[r2SCAN meta-GGA] monoclinic K2YBiSe2S2 in P2/m: static dielectric constant = 19
[RS-DDH] orthorhombic magnesium zinc oxide (MgZnO2) in Pmn21: calculated band gap = 4.6 eV [experiment: MgZnO2 (alloy, P63mc): band gap = 4.5 eV (film)]